DFT results

AM05 predicts that MoSi2-type Au2Al has a formation energy of -0.35 eV/atom. When Au2Al (γ) is measured, the formation enthalpy is -104.7 kJ/mol.
DFT (LDA) gives Sc3SbTe6 (R3m, no. 160) a formation energy of -0.94 eV/atom.
DFT (PBE) predicts that 2H-ZnSe has a formation energy of -0.70 eV/atom. Measurements on ZnSe (F-43m) find a formation enthalpy of -38 kcal/mol (298 K).
SevenNet-l3i5+D3(BJ) (machine-learned potential) gives BaSrTi2O6 (Amm2, no. 38) a formation energy of -3.21 eV/atom.
SCAN predicts that C49 HfSi2 (Cmcm) has a formation energy of -0.53 eV/atom.
DFT (PBEsol) predicts that Ta2W3N5 (Cm, no. 8) has a formation energy of -0.72 eV/atom.
PET-OMat-S (machine-learned potential) gives SrCuGaP2 (I-4m2) a formation energy of -0.56 eV/atom.
DFT (PBE) predicts that Li3SrGaTe4 (P-43m, no. 215) has a formation energy of -0.74 eV/atom.
PET-OMAD-S (machine-learned potential) predicts that P2Se5 (Fdd2, no. 43) has a formation energy of 0.12 eV/atom.
MS2 gives Li2Ge5 (P4/mbm, no. 127) (remark: doubtful: it includes the strain energy of another functional's geometry) a formation energy of -0.08 eV/atom.
PET-MAD-S 1.6 (machine-learned potential) predicts that Ga2Al2NP3 (Pm, no. 6) has a formation energy of -0.63 eV/atom.
PW91 predicts that NiZnTi2O6 (R3, no. 146) (remark: doubtful: it includes the strain energy of another functional's geometry) has a formation energy of -2.33 eV/atom.
PET-OMAD-S (machine-learned potential) gives Ti2V2CN (C2/m, no. 12) a formation energy of -0.95 eV/atom.
DFT (PBEsol) predicts that HgCdSeTe (Amm2, no. 38) has a formation energy of -0.20 eV/atom.
PET-OMAD-S (machine-learned potential) gives SbGa2PAs2 (Cm, no. 8) a formation energy of -0.04 eV/atom.
DFT (PBE) gives B2NP (P3m1, no. 156) a formation energy of -0.25 eV/atom.
PET-MAD-S 1.6+D3(BJ) (machine-learned potential) gives Ag3PS4 (I-42m, no. 121) a formation energy of -0.30 eV/atom.
DFT (PBE) predicts that Ca2PbBr6 (P-3m1, no. 164) has a formation energy of -1.71 eV/atom.
DFT (PBE) predicts that rock-salt KBr has a formation energy of -1.96 eV/atom. Experimentally, it has a formation enthalpy of -393.9 kJ/mol (compiled standard enthalpy).
DFT (PBEsol) predicts that FeTaO4 (F222, no. 22) has a formation energy of -2.22 eV/atom.
DFT (PBE) predicts that CdB2HfO6 (R-3, no. 148) (remark: doubtful: it includes the strain energy of another functional's geometry) has a formation energy of -2.54 eV/atom.
MACE-MPA-0+D3(BJ) (machine-learned potential) gives ZnSnO3 (C2/m, no. 12) a formation energy of -1.64 eV/atom.
DFT (LDA) predicts that TiNbC (P3m1) (remark: doubtful: it includes the strain energy of another functional's geometry) has a formation energy of -0.57 eV/atom.
DFT (LDA) predicts that WNbGe2Si2 (Amm2, no. 38) has a formation energy of -0.33 eV/atom.